Computed values

zinc blende cadmium sulphide (F-43m) (uniaxially strained by +3.6% along [111]) was studied in GW (G₀W₀@PBE), where its computed smallest direct gap equals 1.791 eV. Experimentally, unstrained CdS (cubic, F-43m) has a band gap of 2.5 eV (direct).
Within rigid-ion Morse (force field), rhombohedral ordered Mg<sub>0.5</sub>Zn<sub>0.5</sub>O (R-3m) (uniaxially strained by +1.6% along [1-100]) (remark: without LO-TO splitting) is found to have a top optical phonon of 700 cm-1.
B2 YRh (Pm-3m) was studied in r2SCAN meta-GGA, where its phonon-limited resistivity at 300 K equals 6.2 μΩ cm.
tetragonal TiWPtCu (P4mm) was studied in PET-OMAD-S (machine-learned potential), where its energy of formation equals -0.20 eV/atom.
Within r2SCAN meta-GGA, CrB-type nickel monoboride (+1% biaxial strain parallel to (001)) is found to have a lowest optical phonon at the zone centre (negative if imaginary) of 200.6 cm⁻¹.
Within PET-OMAD-S (machine-learned potential), hexagonal BeTaSi (P6<sub>3</sub>/mmc) (remark: without LO-TO splitting) is found to have a top optical phonon of 735 cm-1.
calcite-type ScBO3 (R-3c) (at 3 GPa) was studied in r2SCAN meta-GGA, where its volume equals 9.9 Å³/atom. In experiments on ScBO3 (R-3c) at ambient pressure, the volume is 9.93 Å³/atom (diffraction).
Within GGA-PBEsol, cubic TiZn<sub>3</sub> (Fm-3m) is found to have a mean distance to the nearest neighbour of 2.639 Å, a lattice constant a of 6.094 Å and a mean distance from the Zn site to its 12 nearest neighbours of 2.775 Å.